HSE06@PBE gives BiSb3Se2Te4 (Cm) (uniaxially strained by +2.25% along [010]) (remark: doubtful: the step to a band edge, which was taken from another method's bands, may not hold here) a computed VBM–CBM gap of 0.00 eV.
HSE06@PBE predicts that wurtzite gallium nitride (P63mc) (+4.5% (0001) biaxial strain, out-of-plane dimension fixed) has a computed VBM–CBM gap of 2.14 eV. As measured, unstrained GaN (wurtzite, P63mc) has a band gap of 3.4 eV (optical).
DFT-PBE predicts that ordered Ge0.75Si1.25C (P3m1) (external pressure of 1.5 GPa) has a computed VBM–CBM gap of 0.00 eV.
PBEsol+D3(BJ) predicts that ordered In0.25Ga0.75Sb (P3m1) (+1.5% (0001) biaxial strain) has a computed VBM–CBM gap of 0.00 eV. As measured, unstrained In0.25Ga0.75Sb (alloy, F-43m) has a band gap of 0.5 eV (polycrystal, 300 K, electrical and optical).
HSE03 gives CSi9 (I-4) (under +4.5% shear between [100] and [001]) a computed VBM–CBM gap of 0.80 eV.
DFT (LDA) gives chalcopyrite silver aluminium selenide (I-42d) (external pressure of 6 GPa) a computed VBM–CBM gap of 1.13 eV. Experimentally, AgAlSe2 (chalcopyrite, I-42d) at ambient pressure has a band gap of 2.55 eV.
HSE06@PBE predicts that Al3P2As (Pmm2) (under +2.4% shear between [001] and [100]) has a computed VBM–CBM gap of 1.94 eV.
HSE06@PBE gives PtSr2TeO6 (I4/m) a computed VBM–CBM gap of 0.42 eV.
DFT (LDA) gives a freestanding sheet of ordered W0.5Mo0.5O3 (strained +0.75% along both in-plane axes) a computed VBM–CBM gap of 0.91 eV.
DFT-HSE06 gives a freestanding sheet of manganese chloride (remark: not the ground state) a computed VBM–CBM gap of 4.50 eV.
PBE0 predicts that CsCl-type TlBr (Pm-3m) (on the lattice of TlI) has a computed VBM–CBM gap of 3.46 eV. When unstrained TlBr (cubic, Pm-3m) is measured, the band gap is 2.68 eV (298 K).
GW (G0W0 from PBE) predicts that copper(I) oxide (Pn-3m) has a computed VBM–CBM gap of 1.25 eV. When it is measured, the band gap is 2.0 eV (cuprite).
DFT-HSE06 predicts that rock-salt NaBr (Fm-3m) (-0.75% biaxial strain in the (111) plane) has a computed VBM–CBM gap of 5.20 eV. As measured, unstrained NaBr (rock-salt, Fm-3m) has a band gap of 7.5 eV (approximate).
vdW-DF-C09 predicts that titanium dioxide-II (uniaxially strained by -0.5% along [001]) has a computed VBM–CBM gap of 2.67 eV. In experiments on TiO2 (Pbcn), the band gap is 3.18 eV (powder, nanostructure, valence-loss EELS and UV-VIS diffuse reflectance).
PBE+D3(BJ) predicts that Zn7S4Se3 (R3m) (+0.75% biaxial strain in the (0001) plane) has a computed VBM–CBM gap of 1.51 eV.
PBE0@PBE gives TaCl2I2 (Immm) a computed VBM–CBM gap of 2.62 eV.
DFT-PBEsol predicts that Ge8STe7 (Pmmm) (remark: doubtful: the gap is so narrow that the bands may be crossed or inverted) has a computed VBM–CBM gap of 0.06 eV.
PBE0@PBE predicts that ordered In0.5Ga0.5S0.5Se0.5 (P3m1) (+2.4% (0001) biaxial strain, out-of-plane dimension fixed) has a computed VBM–CBM gap of 1.46 eV.
DFT-HSE06 gives zirconium silicate (F-43m) a computed VBM–CBM gap of 6.49 eV. Measurements on ZrSiO4 (I41/amd) find a band gap of 7.1 eV (estimate from synchrotron-excited luminescence spectra).
DFT-PBEsol predicts that VInSe4 (P21/c) (+1% strain along the [010] axis, no transverse cell relaxation) has a computed VBM–CBM gap of 0.00 eV.
GW (G0W0 from LDA) gives lead(II) bromide (Cmce) (-1% (001) biaxial strain) a computed VBM–CBM gap of 3.78 eV. In experiments on unstrained PbBr2 (Pnma), the optical gap is 3.97 eV (8 K, polarized reflectance).
HSE06@PBE gives β-NaFeO2-type zinc germanium nitride (+3% (001) biaxial strain) a computed VBM–CBM gap of 2.91 eV. Experimentally, ZnGeN2 (Pna21) has a band gap of 3.4 eV (vapor-liquid-solid grown, photoluminescence).
DFT-PBE predicts that AlInScN3 (I4mm) has a computed VBM–CBM gap of 0.87 eV.
HSE03 predicts that ordered Ga0.5Al0.5As (P3m1) has a computed VBM–CBM gap of 1.41 eV.
HSEsol gives CrTiZr2N4 (P2/m) a computed VBM–CBM gap of 0.00 eV.
HSEsol gives Ba2ScTaO6 (P4/mmm) a computed VBM–CBM gap of 2.23 eV. In the lab, Ba2ScTaO6 (Fm-3m) shows a band gap of 4.66 eV (powder, diffuse reflectance).
DFT-PBEsol predicts that hafnium disulfide (Fd-3m) (+1% (111) biaxial strain) has a computed VBM–CBM gap of 0.55 eV. Experiment gives unstrained HfS2 (1T layered, P-3m1) a band gap of 2.0 eV.
PBE0@PBE predicts that BeZnO2 (P3m1) (+0.75% biaxial strain in the (0001) plane) has a computed VBM–CBM gap of 4.72 eV.
DFT-PBE gives palladium monosilicide (F-43m) a computed VBM–CBM gap of 0.00 eV. In the lab, PdSi (B31, Pnma) shows a band gap of 0 eV (a metal, no gap).
HSE06@PBE gives kyanite (Al2SiO5) (+3% strain along the [001] axis, no transverse cell relaxation) a computed VBM–CBM gap of 7.35 eV. In experiments on unstrained Al2SiO5 (kyanite, P-1), the band gap is 9.4 eV (300 K, normal-incidence specular reflectance).
HSE06@PBE predicts that ordered W0.75Mo0.25O3 (P4) (-2% (001) biaxial strain) has a computed VBM–CBM gap of 2.57 eV.
MS2 predicts that pyrite-type CdS2 (Pa-3) has a computed VBM–CBM gap of 1.72 eV.